[DFT (r2SCAN)] HfTiO4 (P-1): volume = 10.8 Å³ per atom
[hybrid DFT (HSE06)] AlTaO3 (C2/m): volume = 17.4 Å³ per atom
[DFT (r2SCAN)] In2BiTe (R-3m): volume = 30.4 Å³ per atom
[DFT (r2SCAN)] NaHf5N6 (C2/m): volume = 11.6 Å³ per atom
[r2SCAN0] Ca7PbMg24O32 (Fmmm): volume = 10.4 Å³ per atom
[DFT (r2SCAN)] Ti5Si3 (P63/mcm): volume = 15.3 Å³ per atom [expt.: volume 15.57 Å³/atom (diffraction)]
[r2SCAN+rVV10] hexagonal Hf3Te4 (hafnium telluride) (No. 176): volume = 28.8 Å³ per atom
[r2SCAN+rVV10] tetragonal Al2GeTe (No. 122): volume = 26.5 Å³ per atom